Crystal  Symmetry  System  Method  Remark  Result  lab value
SrLaAuSTe2  Cmcm, orthorhombic  v(Au) (q = 0) center, 36-atom host supercell  r2SCAN+D3(BJ)-ATM  -  calculated widest gap near the Fermi level 1.166 eV; calculated gap between filled and empty levels 0.000 eV  -
HfPtGe  Pnma  Si substituting for Ge, 1 in 8  DFT (PBEsol)  -  calculated gap between filled and empty levels 0.000 eV  -
Ti2RuNiSb2  I-42d, tetragonal  (110) slab, 8.5 Å slab  hybrid DFT (HSE06)  -  calculated smallest direct gap 0.708 eV  -
SrNi2Sb2  P4/nmm  (100) surface, 4.5 Å film  DFT (PBEsol)  -  calculated band gap 0.0 eV  -
ordered W1.5Mo1.5Al  R32, rhombohedral  Ga(Al) center, 1 out of 8  vdW-DF-cx  doubtful: it includes the strain energy of another functional's geometry  substitution energy 0.2 eV  -
RuPtP  F-43m  -  sX-LDA  -  density of states within about 0.2 eV of the Fermi level 0.277 states/eV per atom; mean Fermi velocity 10.31 10⁵ m/s  -
NaTaO3  R3c, rhombohedral  -  RPA@r2SCAN  -  energy of formation -2.9 eV per atom  NaTaO3 (orthorhombic perovskite, Pnma): formation enthalpy = -1378 kJ/mol, or -2.856 eV/atom (powder, 298 K, oxide melt solution calorimetry with thermochemical cycle)
UCu2Si2  I4/mmm, tetragonal  Sr(U) center, 1 out of 5  HSE12s  -  density of states within about 0.4 eV of the Fermi level 0.225 states/eV per atom; spin polarisation near the Fermi level 20.66 %; net spin moment of the cell 8.902 μB; largest spin moment on one atom 2.038 μB  -
Mg2Cd3AgCu2  C222, orthorhombic  -  DFT (PBEsol)  -  volume 17 Å³ per atom  -
CaMgIn  Pnma, orthorhombic  -  AM05  -  density of states within about 0.4 eV of the Fermi level 0.611 states/eV per atom  -
NbMo5  C2/m  -  hybrid DFT (HSE06)  -  density of states within about 0.2 eV of the Fermi level 0.413 states/eV per atom  -
Li2MoOF5  Cm, monoclinic  -  DFT-LDA  -  largest spin moment on one atom 0.821 μB  -
Ba2GeBi2  C2/m  -  PET-OMat-S+D3(BJ) (machine-learned potential)  -  shear modulus (Hill average) 13.37 GPa; Young's modulus (Hill average) 35.16 GPa; Poisson's ratio (Hill average) 0.315; longitudinal speed of sound in a polycrystal 2.665 km/s; transverse speed of sound in a polycrystal 1.385 km/s; elastic Debye temperature 139.2 K  -
LaAgOSe  P4/nmm, tetragonal  -  MACE-MPA-0 (machine-learned potential)  -  volume 20 Å³ per atom  -
NiBr2  P21/c, monoclinic  -  PBEsol+DMFT  -  calculated band gap 3.2 eV  NiBr2 (R-3m): band gap = 3.5 eV (single crystal, 100 K, photoconductivity)
Zn2OS  I-42d, tetragonal  -  hybrid DFT (HSE06)  -  calculated smallest direct gap 2.481 eV  -